Simulation summary

BaMoO3 (#123) was studied in r²SCAN+U, where its E_f equals -2.62 eV/atom. When BaMoO3 (cubic perovskite, Pm-3m) is measured, the formation enthalpy is -1228 kJ/mol, or -2.546 eV/atom (powder, 298.15 K, oxygen bomb calorimetry). Ba7Cu16ScO16 (#121) was studied in r²SCANh, where its E_f equals -1.51 eV/atom. β-zinc diphosphide (#14) was studied in r²SCAN, where its E_f equals -0.33 eV/atom. When ZnP2 (phase not stated) is measured, the formation enthalpy is -101.7 kJ/mol (298 K, relative to white phosphorus). Within r²SCAN, MnBe2 (P63/mmc) is found to have an E_f of -0.24 eV/atom. double perovskite Sr2CaUO6 was studied in r²SCAN, where its E_f equals -3.39 eV/atom. LiCuTe (#216) was studied in r²SCAN+rVV10, where its E_f equals -0.61 eV/atom. Within r²SCAN, Ba2Ru3O10 (#12) is found to have an E_f of -1.70 eV/atom. Zr8V15O52(AsO4) (R3) was studied in r²SCAN, where its E_f equals -2.84 eV/atom. Within r²SCAN, Pd5Se4 (P21/c) is found to have an E_f of -0.33 eV/atom. Within r²SCANh, Ag16ScAl15Se8S24 (#1) is found to have an E_f of -0.93 eV/atom. Th3Pd12Hg (#229) was studied in r²SCAN, where its E_f equals -0.81 eV/atom. Nb5Se2 (I4/mmm) was studied in r²SCAN+rVV10, where its E_f equals -0.53 eV/atom. Within r²SCAN, Ag8Al7MoO16 (#164) is found to have an E_f of -2.03 eV/atom. NbRh (#10) was studied in r²SCAN, where its E_f equals -0.43 eV/atom. Within r²SCAN, CuScO2 (copper scandium oxide) (#166) is found to have an E_f of -2.31 eV/atom. Within r²SCAN+rVV10, BiSb3S6 (#11) is found to have an E_f of -0.35 eV/atom. Within r²SCAN, Zr16NiAs15 (#229) is found to have an E_f of -1.23 eV/atom. Cs2MgSnTe4 (#121) was studied in r²SCAN+rVV10, where its E_f equals -0.95 eV/atom. ZrSe2S (#11) was studied in HSE06+D3, where its E_f equals -1.34 eV/atom. ZnSn7Nb8O28 (#5) was studied in r²SCANh, where its E_f equals -2.27 eV/atom. Within r²SCAN+rVV10, LiDySe2 (#166) is found to have an E_f of -1.96 eV/atom. L12 FePd3 (Pm-3m) was studied in r²SCAN, where its E_f equals -0.16 eV/atom. Experiment gives it a formation enthalpy of -63.99 kJ/mol (high-temperature direct synthesis calorimetry). Zr2ZnAs (#11) was studied in r²SCAN, where its E_f equals -0.85 eV/atom. Y2Pt4AlSi3 (#115) was studied in r²SCAN, where its E_f equals -1.21 eV/atom.